formula	space group	system	method	remark	result	observed
TiIrO4	I-4m2	-1% uniaxial strain along [110]	DFT-PBE	-	lattice parameter a 3.855 Å; lattice constant c 9.871 Å; density ρ 6.885 g/cm^3; ⟨dNN⟩ 1.976 Å; shortest Ir–X distance (X in the first shell) 1.979 Å; maximum distance from Ir to its first-shell neighbors 2.049 Å	-
BiSbTe3	-	2D sheet	DFT-r2SCAN	-	electron affinity 4.39 eV	-
monoclinic Nb3W3Co6Ag	#8	-	DFT-PBEsol	-	volume per atom 13.3 Å³/atom	-
rhombohedral Li2TaNbS6	#146	(0001) plane strained biaxially by -1%	DFT-PBE	doubtful	low-frequency dielectric constant 78.9	-
rhombohedral BiRuTi2O6	#146	5 GPa	DFT-PBEsol	-	mean density of states in a window of roughly ±0.2 eV centred on EF 0.322 states/eV per atom	-
cubic Sr2HfPbO6	#225	-	DFT-r2SCAN	-	electron band mass 0.34 m0	-
FeCoPtNi	Pmmm	-1.6% biaxial strain in the (010) plane	DFT-PBEsol	-	lattice parameter a 3.526 Å; unit-cell parameter b 3.676 Å; lattice constant c 3.626 Å; density ρ 13.02 g/cm^3; ⟨dNN⟩ 2.529 Å; shortest Co–X distance (X in the first shell) 2.529 Å	-
ZrSnS2Se2	-	2D sheet	LAK	-	computed smallest direct gap 1.000 eV	-
rhombohedral ZnCl2	#166	-	rVV10	-	max. Γ phonon freq. (computed cell) 250.6 cm⁻¹	-
ZrMoN2	C2/m	-1.6% biaxial strain in the (001) plane	DFT-PBEsol	-	computed band gap 0.00 eV	-
orthorhombic WSnSi	#63	-	DFT (LDA)	-	density ρ 11.36 g/cm^3; ⟨dNN⟩ 2.707 Å; lattice parameter a 4.829 Å; unit-cell parameter b 8.379 Å; lattice constant c 4.777 Å; mean Sn-site bond distance (CN = 10) 2.793 Å	-
orthorhombic SrCa3Zn2P4	#38	-	DFT-PBEsol	doubtful: the gap is so narrow that the bands may be inverted	electron band mass 0.52 m0	-
hexagonal CaAgAs	#194	cell parameters taken from SrAgAs	DFT-PBE	-	mean density of states in a window of roughly ±0.2 eV centred on EF 0.022 states/eV per atom	-
monoclinic Ga2Al2P3As	#6	-	DFT-PBEsol	-	shortest Ga–X distance (X in the first shell) 2.353 Å; maximum distance from Ga to its first-shell neighbors 2.428 Å	-
monoclinic Sc3Al2N5	#12	+1.5% [100] uniaxial strain, lateral dimensions fixed	PET-OMAD-S (machine-learned potential)	-	E_strain 3.201 meV atom⁻¹; uniaxial stress (+ tensile, − compressive) 6.737 GPa	-
trigonal Ga8N5P3	#156	-	SCAN	-	computed band gap 0.00 eV	-
BaSrHf2O6	P4/mmm	+2.4% shear strain between [110] and [001]	rev-vdW-DF2	-	reciprocal of the direction-averaged inverse hole effective mass 1.159 m0	-
LaN	Fm-3m	on the lattice of TmN	PET-OMat-S (machine-learned potential)	-	Voigt–Reuss–Hill shear modulus 48.67 GPa; Young's modulus (Voigt–Reuss–Hill average) 138.7 GPa; elastic stiffness constant C11 557.6 GPa; elastic stiffness constant C12 180.8 GPa; elastic stiffness constant C44 9.95 GPa; Poisson's ratio νH in the Hill approximation 0.425	-
hexagonal Mo3InTe3	#176	-1% uniaxial deformation along [11-20]	PET-OMAD-S (machine-learned potential)	-	E_strain 0.193 meV atom⁻¹; uniaxial stress (+ tensile, − compressive) -0.303 GPa	-
NiAs-type MnSe	P63/mmc	+2% biaxial strain in the (0001) plane	DFT (LDA)	-	volume per atom 17.8 Å³/atom	unstrained MnSe (P63mc): volume 24.70 Å³/atom (diffraction)
orthorhombic Ba2InSbS5	#36	-	DFT-PBEsol	-	volume per atom 26.2 Å³/atom	-
RuCuAl	F-43m	-	DFT-PBE	-	elastic stiffness constant C11 133.7 GPa; elastic stiffness constant C12 121.6 GPa; elastic stiffness constant C44 -2.08 GPa	-
Al2AsBi	P3m1	-	DFT-PBE	-	lowest ω_opt(Γ) (< 0 if imaginary) 42.80 cm⁻¹	-
rock-salt ZrC	Fm-3m	-	DFT-PBE	-	elastic stiffness constant C44 152.8 GPa	C44 159.3 GPa (single crystal, 298 K, carbon-deficient, ZrC0.89 to ZrC0.94)